DFT results

DFT (r2SCAN) predicts that NaCoGeO4 [P2/c] has a shear modulus G of 55 GPa and a Young's modulus of 140 GPa.

DFT (r2SCAN) predicts that MgZrN2 [R-3m] has a shear modulus G of 134 GPa and a Young's modulus of 325 GPa.

DFT (PBE) predicts that the calcium tin oxide CaSnO3 [Pnma] has a shear modulus G of 77.3 GPa and a Young's modulus of 197 GPa. In the lab, it shows a shear modulus of 88 GPa (powder, ultrasonic interferometry).

DFT (r2SCAN) gives the rubidium copper palladium chloride Rb2CuPdCl5 [P4/mmm] a shear modulus G of 12 GPa and a Young's modulus of 31 GPa.